First-principles data

- C<sub>7</sub>H<sub>11</sub>NO<sub>5</sub> (space group P-1), uniaxial [010] strain of +2%: RS-DDH computed VBM–CBM gap 5.56 eV
- carbon ditelluride (space group P4<sub>2</sub>/mnm), at a pressure of 3 GPa: hybrid DFT (HSE06) computed VBM–CBM gap 0.52 eV
- KCu<sub>2</sub>AsO<sub>4</sub> (space group I222): hybrid DFT (HSE06) computed VBM–CBM gap 1.86 eV
- C<sub>7</sub>BrF<sub>4</sub>N (space group Pna2<sub>1</sub>): revM11 computed VBM–CBM gap 9.48 eV
- CABB double perovskite: PBE0@PBE computed VBM–CBM gap 2.75 eV [lab value: band gap 1.95 eV (double perovskite, diffuse reflectance)]
- LiH2I (space group P21/m), -0.75% biaxial strain in the (001) plane: revPBE0 computed VBM–CBM gap 6.66 eV
- Ba<sub>3</sub>Zn<sub>2</sub>Sn<sub>4</sub> intermetallic (space group C2/m): BEEF-vdW computed VBM–CBM gap 0.00 eV
- cadmium diarsenide (space group I4<sub>1</sub>22), under biaxial strain of +1% in the (110) plane: hybrid DFT (HSE06) computed VBM–CBM gap 0.87 eV [lab value: unstrained CdAs2 (tetragonal, I4122): band gap 1.0 eV]
- MgHg<sub>3</sub>S<sub>2</sub>Se<sub>2</sub> (space group Fmm2): DFT (PBEsol) (remark: doubtful: the gap is so narrow that the bands may be crossed or inverted) computed VBM–CBM gap 0.09 eV
- TlSb2 (space group P6/mmm): DFT-LDA computed VBM–CBM gap 0.00 eV
- C<sub>6</sub>H<sub>8</sub>Cl<sub>2</sub>N<sub>2</sub>Pd (space group P2/c): hybrid DFT (HSE06) computed VBM–CBM gap 3.01 eV
- CdHgSTe (space group P3m1): WC computed VBM–CBM gap 0.00 eV